Simulation summary

crystal	space group	theory	remark	highest zone-center phonon [cm-1]	measured
CdZr₂	I4/mmm, no. 139	r²SCAN	without LO-TO splitting	173	-
F₅FeSr	C2/c, no. 15	r²SCAN+U	without LO-TO splitting	572	-
NaY(PO4)F	C2/m	r²SCAN	without LO-TO splitting	1085	-
double perovskite Ca₂GaNbO₆	-	r²SCAN	without LO-TO splitting	807	-
FeGaMn₂O₆	P1, no. 1	r²SCAN+U	without LO-TO splitting	645	-
ClHoO₄W	C2/m, no. 12	r²SCAN	without LO-TO splitting	1004	-
GeMn₂O₄	Pnma, no. 62	r²SCAN+U	without LO-TO splitting	763	-
Ba₂HfO₆Pd	Fm-3m, no. 225	r²SCAN	without LO-TO splitting	756	-
HgK₄P₂	R-3m, no. 166	r²SCAN+rVV10	without LO-TO splitting	335	highest zone-centre phonon = 341 cm⁻¹ (powder, far-infrared absorption)
AgAl₂AuO₄	P-6m2, no. 187	r²SCAN	without LO-TO splitting	801	-
Ag2MgF4	I4/mmm	r²SCAN	has imaginary modes; without LO-TO splitting	576	-
O₈SrTc₂	R-3, no. 148	r²SCAN	without LO-TO splitting	963	-